Computed values

Within DFT (PBEsol), CdZnC4N4S4 (space group I-4) (+2.4% uniaxial strain along [001]) (remark: doubtful) is found to have a CBM effective mass of 2.53 m_0.

tetragonal gallium orthotantalate (GaTaO4) (space group I4_1/amd) was studied in MACE-MPA-0 (machine-learned potential), where its mean atomic volume equals 11.3 Å³ per atom.

Within DFT (PBEsol), orthorhombic MgHfTiO5 (magnesium hafnium titanium oxide) (space group Amm2) is found to have a largest Hf–ligand distance in the first coordination shell of 2.213 angstrom.

Within DFT (PBEsol), cubic Ba2TiPbO6 (barium titanium lead oxide) (space group Fm-3m) is found to have a mean atomic volume of 14.1 Å³ per atom.

Experiment gives AlAs (F-43m) a static permittivity of 10.06 (300 K). Within DFT (PBEsol), wurtzite aluminium arsenide (space group P6_3mc) is found to have an εs of 11.6.

cubic Hf-Pd-Al compound HfPdAl (space group F-43m) (lattice parameters set to HfAuAl values) was studied in DFT (PBEsol), where its frequency of the lowest Γ-point optical mode (negative values denote imaginary frequencies) equals 158.3 cm⁻¹.

A sheet of Al2SeS (-0.75% biaxial strain in its plane) was studied in DFT (PBEsol) (remark: doubtful), where its EA equals 4.11 eV.

orthorhombic Tl2NiSi2O6 (space group Fdd2) was studied in r2SCAN meta-GGA, where its calculated band gap on the k-point mesh, which may exceed the true gap (0 if below 0.1 eV) equals 1.88 eV.

In experiments on unstrained CsSnCl2Br (alloy, Pm-3m), the band gap is 2.42 eV (diffuse reflectance). Within DFT (PBEsol), tetragonal CsSnCl2Br (space group P4/mmm) (+1% (001) biaxial strain) is found to have a calculated band gap of 0.46 eV.

Within HSE06@PBE, monoclinic HfSnSi2O8 (space group Pm) (+3% biaxial (001) strain at constant perpendicular cell length) is found to have a calculated band gap of 3.83 eV.

rhombohedral InGa5P6 (indium gallium phosphide) (space group R3) was studied in DFT (PBEsol), where its mean atomic volume equals 20.9 Å³ per atom.

Within r2SCAN+SOC, scheelite-type silver pertechnetate (uniaxial ε_[001] = +3%, ε⊥ = 0) is found to have a CBM effective mass of 1.20 m_0.

tetragonal BaPbO2 (barium lead oxide) (space group P4/mmm) was studied in PBEsol+D3(BJ), where its CBM effective mass equals 0.14 m_0.

Within DFT-LDA, monoclinic In4AlGaSe3S3 (space group Cm) is found to have a mean atomic volume of 23.0 Å³ per atom.

monoclinic Al4PAsSb2 (space group Cm) (+1% (100) biaxial strain) was studied in MACE-MPA-0+D3(BJ) (machine-learned potential), where its mean atomic volume equals 25.0 Å³ per atom.

Within r2SCAN meta-GGA, monoclinic Li4TiCO6 (space group C2) (-3% biaxial (001) strain at constant perpendicular cell length) is found to have an average nearest-neighbour interatomic distance of 1.642 angstrom, a shortest center-to-vertex distance in the O coordination polyhedron of 1.268 angstrom and a largest O–ligand distance in the first coordination shell of 1.926 angstrom.